Computed values

BeCN2 (I-4m2) by DFT-PBEsol → elastic tensor component C$_{33}$ 462.6 GPa, elastic tensor component C$_{44}$ 8.49 GPa, polycrystalline Poisson's ratio ν (Hill average) 0.366
Ca$_3$GeN$_3$ (R$\bar{3}$) by DFT-PBEsol → elastic tensor component C$_{33}$ 134.1 GPa, elastic tensor component C$_{44}$ 54.39 GPa, polycrystalline Poisson's ratio ν (Hill average) 0.226, polycrystalline longitudinal elastic wave velocity v$_l$ 6.615 km/s, transverse elastic wave velocity in the polycrystal 3.938 km/s, Debye temperature derived from elastic moduli 516.0 K
CsCuF3 (I4/mcm) by DFT (r2SCAN) → elastic tensor component C$_{33}$ 135.6 GPa, elastic tensor component C$_{44}$ 25.68 GPa, polycrystalline Poisson's ratio ν (Hill average) 0.277, polycrystalline longitudinal elastic wave velocity v$_l$ 3.454 km/s, transverse elastic wave velocity in the polycrystal 1.920 km/s, Debye temperature derived from elastic moduli 250.4 K
Ir$_3$Ru$_7$ (P$\bar{6}$m2) by hybrid DFT (HSE06) → elastic tensor component C$_{33}$ 741.0 GPa, elastic tensor component C$_{44}$ 150.8 GPa, polycrystalline Poisson's ratio ν (Hill average) 0.276
C$_2$N$_3$Nb$_5$Ta$_5$ (P3m1) by DFT-PBEsol → elastic tensor component C$_{33}$ 457.9 GPa, elastic tensor component C$_{44}$ 114.6 GPa, polycrystalline Poisson's ratio ν (Hill average) 0.290
CuTaTi (P4/nmm) by DFT-PBEsol → elastic tensor component C$_{33}$ 244.5 GPa, elastic tensor component C$_{44}$ 82.77 GPa, polycrystalline Poisson's ratio ν (Hill average) 0.320, polycrystalline longitudinal elastic wave velocity v$_l$ 4.836 km/s, transverse elastic wave velocity in the polycrystal 2.490 km/s, Debye temperature derived from elastic moduli 335.5 K
MgSe$_4$SiTl$_2$ (I$\bar{4}$2m) by DFT (r2SCAN) → elastic tensor component C$_{33}$ 81.35 GPa, elastic tensor component C$_{44}$ 8.15 GPa, polycrystalline Poisson's ratio ν (Hill average) 0.322, polycrystalline longitudinal elastic wave velocity v$_l$ 2.770 km/s, transverse elastic wave velocity in the polycrystal 1.419 km/s, Debye temperature derived from elastic moduli 157.7 K
NiPdSn$_4$ (P4/mmm) by DFT-PBEsol → elastic tensor component C$_{33}$ 130.8 GPa, elastic tensor component C$_{44}$ 23.19 GPa, polycrystalline Poisson's ratio ν (Hill average) 0.374, polycrystalline longitudinal elastic wave velocity v$_l$ 3.896 km/s, transverse elastic wave velocity in the polycrystal 1.748 km/s, Debye temperature derived from elastic moduli 212.5 K
MoNbSe$_8$Ta$_2$ (P$\bar{6}$m2) by rVV10 → elastic tensor component C$_{33}$ 54.66 GPa, elastic tensor component C$_{44}$ 7.31 GPa, polycrystalline Poisson's ratio ν (Hill average) 0.294
Cd$_4$Se$_2$Te$_3$Zn (R3m) by DFT-PBEsol → elastic tensor component C$_{33}$ 79.19 GPa, elastic tensor component C$_{44}$ 13.22 GPa, polycrystalline Poisson's ratio ν (Hill average) 0.348, polycrystalline longitudinal elastic wave velocity v$_l$ 3.431 km/s, transverse elastic wave velocity in the polycrystal 1.656 km/s, Debye temperature derived from elastic moduli 177.4 K
SrNbIr (P4/nmm) by DFT-PBEsol → elastic tensor component C$_{33}$ 55.98 GPa, elastic tensor component C$_{44}$ 26.21 GPa, polycrystalline Poisson's ratio ν (Hill average) 0.296, polycrystalline longitudinal elastic wave velocity v$_l$ 3.595 km/s, transverse elastic wave velocity in the polycrystal 1.935 km/s, Debye temperature derived from elastic moduli 220.7 K
Al$_3$Ca$_2$Pt (R$\bar{3}$m) by hybrid DFT (HSE06) → elastic tensor component C$_{33}$ 166.2 GPa, elastic tensor component C$_{44}$ 54.73 GPa, polycrystalline Poisson's ratio ν (Hill average) 0.218
CGeHf$_3$N (P$\bar{3}$m1) by hybrid DFT (HSE06) → elastic tensor component C$_{33}$ 319.2 GPa, elastic tensor component C$_{44}$ 136.5 GPa, polycrystalline Poisson's ratio ν (Hill average) 0.242
In2GaP2As (P-3m1) by DFT-PBEsol → elastic tensor component C$_{33}$ 117.9 GPa, elastic tensor component C$_{44}$ 50.65 GPa, polycrystalline Poisson's ratio ν (Hill average) 0.326, polycrystalline longitudinal elastic wave velocity v$_l$ 4.553 km/s, transverse elastic wave velocity in the polycrystal 2.312 km/s, Debye temperature derived from elastic moduli 285.4 K
IrRhTaZn (I$\bar{4}$m2) by hybrid DFT (HSE06) → elastic tensor component C$_{33}$ 372.1 GPa, elastic tensor component C$_{44}$ 137.4 GPa, polycrystalline Poisson's ratio ν (Hill average) 0.314
GeIrLaN (P4/nmm) by DFT-PBEsol → elastic tensor component C$_{33}$ 308.9 GPa, elastic tensor component C$_{44}$ 70.36 GPa, polycrystalline Poisson's ratio ν (Hill average) 0.301, polycrystalline longitudinal elastic wave velocity v$_l$ 5.002 km/s, transverse elastic wave velocity in the polycrystal 2.667 km/s, Debye temperature derived from elastic moduli 344.0 K
B$_2$W$_3$ (P4/mbm) by DFT-PBEsol → elastic tensor component C$_{33}$ 553.0 GPa, elastic tensor component C$_{44}$ 231.0 GPa, polycrystalline Poisson's ratio ν (Hill average) 0.269, polycrystalline longitudinal elastic wave velocity v$_l$ 6.013 km/s, transverse elastic wave velocity in the polycrystal 3.379 km/s, Debye temperature derived from elastic moduli 497.9 K
PdPt$_3$Se$_8$ (R$\bar{3}$m) by rVV10 → elastic tensor component C$_{33}$ 44.12 GPa, elastic tensor component C$_{44}$ 3.69 GPa, polycrystalline Poisson's ratio ν (Hill average) 0.349
In2BSb3 (I-4m2) by DFT-PBEsol → elastic tensor component C$_{33}$ 86.80 GPa, elastic tensor component C$_{44}$ 29.40 GPa, polycrystalline Poisson's ratio ν (Hill average) 0.319, Vickers hardness H$_V$ from an empirical formula 3.367 GPa, polycrystalline longitudinal elastic wave velocity v$_l$ 3.766 km/s, transverse elastic wave velocity in the polycrystal 1.942 km/s
CdSe$_5$Sn$_4$ (I4/mmm) by DFT-PBEsol → elastic tensor component C$_{33}$ 136.7 GPa, elastic tensor component C$_{44}$ 14.13 GPa, polycrystalline Poisson's ratio ν (Hill average) 0.288, polycrystalline longitudinal elastic wave velocity v$_l$ 3.783 km/s, transverse elastic wave velocity in the polycrystal 2.064 km/s, Debye temperature derived from elastic moduli 232.6 K
C$_2$GaSTi$_4$ (P$\bar{6}$m2) by DFT-PBEsol → elastic tensor component C$_{33}$ 312.2 GPa, elastic tensor component C$_{44}$ 137.0 GPa, polycrystalline Poisson's ratio ν (Hill average) 0.189, polycrystalline longitudinal elastic wave velocity v$_l$ 8.121 km/s, transverse elastic wave velocity in the polycrystal 5.030 km/s, Debye temperature derived from elastic moduli 707.1 K
MoTa$_8$ (I4/mmm) by DFT-PBEsol → elastic tensor component C$_{33}$ 324.1 GPa, elastic tensor component C$_{44}$ 72.53 GPa, polycrystalline Poisson's ratio ν (Hill average) 0.344, polycrystalline longitudinal elastic wave velocity v$_l$ 4.385 km/s, transverse elastic wave velocity in the polycrystal 2.136 km/s, Debye temperature derived from elastic moduli 276.0 K
K2MgSnTe4 (I-42m) by DFT-PBEsol → elastic tensor component C$_{33}$ 51.19 GPa, elastic tensor component C$_{44}$ 10.07 GPa, polycrystalline Poisson's ratio ν (Hill average) 0.252, polycrystalline longitudinal elastic wave velocity v$_l$ 2.741 km/s, transverse elastic wave velocity in the polycrystal 1.578 km/s, Debye temperature derived from elastic moduli 162.9 K
Cu$_2$MnS$_4$Si (I$\bar{4}$2m) by DFT (r2SCAN) → elastic tensor component C$_{33}$ 105.3 GPa, elastic tensor component C$_{44}$ 41.45 GPa, largest local magnetic moment (spin contribution) 4.334 Bohr magnetons, polycrystalline Poisson's ratio ν (Hill average) 0.334, polycrystalline longitudinal elastic wave velocity v$_l$ 5.709 km/s, transverse elastic wave velocity in the polycrystal 2.852 km/s; vs experiment: Cu2MnS4Si (Pmn21): ordered moment 4.1 μB (for Mn, 2 K, neutron powder diffraction)